Computed values

Pb3Ag (Pm-3m) was studied in TPSS, where its volume equals 27.2 Å³ per atom.
Within DFT-LDA, Na4I3F (Pm-3m) is found to have a volume of 27.6 Å³ per atom.
When CaO (Fm-3m) at ambient pressure is measured, the volume is 13.94 Å³/atom (298 K, diffraction). Within PBE+D3(BJ), rock-salt calcia (at 5 gigapascals) is found to have a volume of 13.1 Å³ per atom.
In the lab, Y (P63/mmc) shows a volume of 33.18 Å³/atom (diffraction). Within DFT (PBE), hcp yttrium (P63/mmc) is found to have a volume of 33.0 Å³ per atom.
Within DFT (PBEsol), rock-salt strontium telluride (Fm-3m) (ε_biax = +1.6% in the (001) plane) is found to have a volume of 37.2 Å³ per atom.
In the lab, Ru2La (Fd-3m) shows a volume of 19.10 Å³/atom (diffraction). C15 Ru2La (Fd-3m) was studied in SCAN, where its volume equals 18.6 Å³ per atom.
AlInPAs (Pmm2) (ε_biax = -1.5% in the (001) plane) was studied in DFT (PBEsol), where its volume equals 23.7 Å³ per atom.
Experimentally, ScB2 (P6/mmm) has a volume of 10.08 Å³/atom (diffraction). AlB2-type ScB2 (P6/mmm) was studied in WC, where its volume equals 9.9 Å³ per atom.
Experiment gives BaSe (Fm-3m) a volume of 35.94 Å³/atom (diffraction). Within PET-OMAD-S (machine-learned potential), B1 barium selenide is found to have a volume of 35.3 Å³ per atom.
Sr2CaNBi (P4/mmm) was studied in DFT (PBEsol), where its volume equals 26.2 Å³ per atom.
AlGaO3 (R3m) was studied in PBE+D3(BJ), where its volume equals 10.4 Å³ per atom.
Within DFT-LDA, KRbTe (F-43m) is found to have a volume of 45.1 Å³ per atom.